Computed values

1. BiCuOSe (P4/nmm, #129): DFT (PBE) calculated largest spacing between adjacent energy levels near the Fermi level 0.356 eV, calculated E_LUMO − E_HOMO 0.356 eV; vs experiment: band gap 0.8 eV (ZrSiCuAs type, approximate)
2. GeHf₄O₁₆Si₂Sn (P4̄m2, #115), neutral native O interstitial (Oᵢ), 24-atom simulation cell: PBE0@PBE calculated largest spacing between adjacent energy levels near the Fermi level 5.343 eV, calculated E_LUMO − E_HOMO 5.343 eV
3. Al₂O₃ (R3̄, #148), neutral Al vacancy defect (Vac_Al) (site 3 of 3), 40-atom simulation cell: DFT (r2SCAN) calculated largest spacing between adjacent energy levels near the Fermi level 5.894 eV, calculated E_LUMO − E_HOMO 0.354 eV; vs experiment: undoped Al2O3 (R-3c): band gap 8.8 eV
4. CrLi₄MoO₈ (Amm2, #38): optB88-vdW+U calculated largest spacing between adjacent energy levels near the Fermi level 2.977 eV, calculated E_LUMO − E_HOMO 2.977 eV
5. ordered Hf₀.₂₅Zr₀.₇₅O₂ (Pmm2, #25), neutral O vacancy defect (Vac_O) (site 5 of 6), 24-atom simulation cell: HSE06@PBE calculated largest spacing between adjacent energy levels near the Fermi level 3.454 eV, calculated E_LUMO − E_HOMO 1.974 eV
6. ordered Ga₀.₅Al₀.₅As (Cm, #8), neutral Al-on-Ga antisite defect (Al_Ga) (site 1 of 2), 32-atom simulation cell: DFT (PBE) calculated largest spacing between adjacent energy levels near the Fermi level 1.033 eV, calculated E_LUMO − E_HOMO 1.033 eV
7. ZnCdTe2 (P-4m2): DFT-LDA calculated largest spacing between adjacent energy levels near the Fermi level 0.840 eV, calculated E_LUMO − E_HOMO 0.840 eV
8. CrO₃ (Ama2, #40), vanadium on the Cr site, 12.5% V doping: DFT-LDA calculated largest spacing between adjacent energy levels near the Fermi level 1.397 eV, calculated E_LUMO − E_HOMO 0.394 eV; vs experiment: undoped CrO3 (Ama2): optical gap 2.0 eV (crystalline)